{"formula": "triclinic lithium ditungstate", "sg": "P-1", "case": "-2% biaxial strain in the (001) plane", "xc": "DFT-r2SCAN", "longest distance from O to its first shell of neighbours [Å]": 2.198, "strain normal to the (001) plane [%]": 2.308}
{"formula": "tetragonal HfO8Si2Zr", "sg": "I-4m2", "case": "+3% biaxial strain in the (001) plane", "xc": "DFT-PBEsol", "strain normal to the (001) plane [%]": -1.653}
{"formula": "YbZrWO6", "sg": "P4mm", "xc": "DFT-PBEsol", "density [g/cm³]": 7.452, "lattice constant a [Å]": 3.867, "lattice constant c [Å]": 8.108, "mean distance from the Zr site to its 5 nearest neighbours [Å]": 2.023}
{"formula": "GeSi3", "sg": "P3m1", "case": "+2% biaxial strain in the (10-10) plane", "xc": "Tersoff (force field)", "volume [Å³/atom]": 21.2}
{"formula": "tetragonal HfO6Sr2Ta", "sg": "P4/mmm", "case": "+6.75% shear strain between [001] and [110]", "xc": "DFT-PBE", "calculated band gap [eV]": 0.00}
{"formula": "tetragonal Cu5Ni", "sg": "P4/mmm", "xc": "MACE-MPA-0 (machine-learned potential)", "volume [Å³/atom]": 11.9}
{"formula": "FePtPd2Ni4", "sg": "Pmm2", "case": "+1% biaxial strain in the (010) plane", "xc": "DFT-PBEsol", "net moment [μB/atom]": 0.80}
{"formula": "Ti2Nb2CN3", "sg": "Pmmm", "case": "+0.5% uniaxial strain along [010]", "xc": "PET-OMAD-S (machine-learned potential)", "energy relative to the unstrained cell [meV/atom]": 0.423, "uniaxial stress, positive in tension [GPa]": 2.668}
{"formula": "hexagonal BrCl2Na3", "sg": "P-6m2", "xc": "PBE+D3(BJ)", "calculated smallest direct gap [eV]": 4.015}
{"formula": "tetragonal CdO4Sn2Zn", "sg": "P4mm", "xc": "PBE+D3(BJ)", "volume [Å³/atom]": 17.0}
{"formula": "trigonal As3SSe2", "sg": "P-3m1", "case": "at 15 GPa", "xc": "PBE+D3(BJ)", "volume [Å³/atom]": 17.0}
{"formula": "Ru2Ge3", "sg": "P-4c2", "xc": "PBE0@PBE", "calculated band gap [eV]": 1.43, "observed": "band gap = 0.34 eV (tetragonal (high-temperature), high-temperature phase, from resistivity, resistivity vs temperature)"}
{"formula": "CsGeBr2I", "sg": "Amm2", "xc": "PET-MAD-S 1.6 (machine-learned potential)", "remark": "without LO-TO splitting", "top optical phonon [cm-1]": 176}
{"formula": "monoclinic CLi4O6Zr", "sg": "C2", "case": "at 16 GPa", "xc": "DFT-HSE06", "calculated band gap [eV]": 6.13}
{"formula": "tetragonal BaO6SrZr2", "sg": "P4/mmm", "case": "+0.75% biaxial strain in the (001) plane", "xc": "DFT-PBE", "lattice constant a [Å]": 4.237, "lattice constant c [Å]": 8.379, "density [g/cm³]": 5.558, "mean distance to the nearest neighbour [Å]": 2.273, "shortest distance from Sr to its first shell of neighbours [Å]": 2.940, "longest distance from Sr to its first shell of neighbours [Å]": 2.996}
{"formula": "orthorhombic Ge2SSe", "sg": "Pmn21", "xc": "LAK", "mean electron mass [m_e]": 0.29}
{"formula": "ilmenite-type MgGeO3", "sg": "R-3", "xc": "DFT-PBEsol", "volume [Å³/atom]": 9.8, "observed": "volume = 9.67 Å³/atom (diffraction)"}
{"formula": "2H-CuGaO2", "sg": "P63/mmc", "case": "+3% biaxial strain in the (0001) plane, other dimensions held", "xc": "DFT-PBEsol", "mean distance to the nearest neighbour [Å]": 1.898, "shortest distance from O to its first shell of neighbours [Å]": 1.855, "longest distance from O to its first shell of neighbours [Å]": 2.028}
{"formula": "tetragonal Ba2O6TiZr", "sg": "P4/mmm", "xc": "PBEsol+U", "calculated smallest direct gap [eV]": 2.360}
{"formula": "monoclinic O5SbTa", "sg": "P2/m", "xc": "DFT-PBEsol", "calculated band gap [eV]": 0.91}
{"formula": "rhombohedral Ga2In2PSb3", "sg": "R3m", "xc": "MACE-MPA-0 (machine-learned potential)", "remark": "without LO-TO splitting", "top optical phonon [cm-1]": 296}
{"formula": "hexagonal InMo3S3", "sg": "P63/m", "xc": "PET-OMAD-S (machine-learned potential)", "volume [Å³/atom]": 19.0}
{"formula": "monoclinic NbS7SeW3", "sg": "Pm", "xc": "GFN1-xTB (tight binding)", "volume [Å³/atom]": 17.0}
{"formula": "β-quartz silicon dioxide", "case": "-1.5% biaxial strain in the (10-10) plane", "xc": "Vashishta (force field)", "volume [Å³/atom]": 13.1, "observed": "unstrained SiO2 (P6222): volume = 13.23 Å³/atom (diffraction)"}